Compound, Symmetry, System, Theory, Mean atomic volume [Å3/atom], measured
AlCo2Zr, No. 139, -, r2SCAN, 13.8, -
BeZn2Te3, P3m1, at 2 GPa, HSEsol, 25.1, -
delafossite CuYO2, No. 166, +1% biaxial strain in the (11-20) plane, r2SCAN, 15.5, -
A15 HgTi3, -, -, PBEsol, 16.8, volume 17.44 Å³/atom (diffraction)
SO2, No. 41, at 2 GPa, HSE06+D3, 16.0, "SO2 (Aea2) at ambient pressure: volume 18.45 Å³/atom (143 K, diffraction)"
Bi3Mg2As, No. 5, -, PBEsol, 29.7, -
LuBiO3, R-3, at 4 GPa, PBEsol, 14.1, -
CsSr2SbO, P4/mmm, -, PBEsol, 29.3, -
Al3Ga3N2As4, No. 156, -, N12, 18.4, -
Cs2Te, No. 225, -, HSE06, 60.0, -
Al5P3O3, Pmm2, -, SevenNet-0 (machine-learned potential), 18.3, -
InSc2YN4, No. 47, -, r2SCAN, 12.6, -